DFT results

* scheelite-type PbWO4 [I41/a]: r2SCAN0 theoretical band gap 5.50 eV; vs measured: band gap = 4.7 eV (thermoluminescence and photocurrent)
* C14 TiCr<sub>2</sub> [P6<sub>3</sub>/mmc, no. 194]: BLYP lattice constant a 4.933 Å, lattice constant c 7.883 Å; vs measured: a = 4.932, c = 7.961 Å (MgZn2 type (C14), high-temperature form)
* bertrandite Be<sub>4</sub>Si<sub>2</sub>O<sub>7</sub>(OH)<sub>2</sub>: SCAN elastic constant C33 233 GPa, elastic constant C44 95.9 GPa, elastic constant C66 66.6 GPa
* pyrite FeS<sub>2</sub> [Pa-3, no. 205]: revPBE (remark: of the electrons alone, at long wavelengths) refractive index 4.52, birefringence 0.000; vs measured: refractive index = 2.5 (pyrite type, at 496 nm)
* half-Heusler YNiSb, single point on the r2SCAN geometry: DD-RSH-CAM (remark: without spin–orbit coupling, which may invert its bands) theoretical band gap 0.19 eV
* double perovskite Sr<sub>2</sub>InNbO<sub>6</sub> [P2<sub>1</sub>/c, no. 14]: B3LYP energy of formation -2.85 eV/atom
* RbTbSe2 [R-3m]: HSEsol volume 29.9 Å³/atom; vs measured: volume = 30.37 Å³/atom (153 K, diffraction)
* tetragonal BeI<sub>2</sub> [I4<sub>1</sub>/acd, no. 142]: HSE06+D3 theoretical band gap 4.70 eV
* wittichenite (BiCu<sub>3</sub>S<sub>3</sub>), single point on the r2SCAN geometry: LAK theoretical least direct gap 1.26 eV; vs measured: BiCu3S3 (P212121): smallest direct gap = 1.18 eV (film, 80 K, optical absorption onset)
* full-Heusler Co<sub>2</sub>VGa: PBE energy of formation -0.30 eV/atom; vs measured: formation enthalpy = -0.294 eV per atom (at 298 K, by direct synthesis calorimetry)
* antifluorite K<sub>2</sub>Te: revPBE+D3 theoretical least direct gap 2.53 eV
* rock-salt NaBr: HSEsol (remark: without LO-TO splitting) top optical phonon 137 cm-1; vs measured: NaBr (Fm-3m): highest zone-centre phonon = 135 cm⁻¹ (film, far-infrared transmission)
* Cs2Hg3S4 [Ibam]: PBE+D3 energy of formation -0.64 eV/atom
* alpha-Bi2O2(SeO3) [Aem2]: PBE+D3 electronic permittivity 5.21
* alpha-BiNbO<sub>4</sub>: revPBE lattice constant a 5.881 Å, lattice constant b 11.903 Å, lattice constant c 5.134 Å; vs measured: a = 5.683, b = 11.717, c = 4.985 Å (diffraction, on the paper's own axes)
* Ti<sub>2</sub>AlC MAX phase [P6<sub>3</sub>/mmc, no. 194]: r2SCAN+rVV10 longitudinal speed of sound 8.83 km/s, transverse speed of sound 5.55 km/s, Debye temperature 759 K; vs measured: longitudinal speed of sound = 8.525 km/s (polycrystal, ultrasonic speeds of sound), transverse speed of sound = 5.298 km/s (polycrystal, ultrasonic speeds of sound), Debye temperature = 741 K (211 MAX phase, from elastic constants)